As measured, Ta2O5 (Pmmm) has a volume of 12.73 Å³/atom (diffraction). When tantalum(V) oxide (Pmm2, No. 25) is calculated with PET-OMat-S+D3(BJ) (machine-learned potential), the volume is 12.6 Å³/atom.
We ran LAK on AgAu₄In (R3, No. 146) and found that its calculated band gap is 0.00 eV.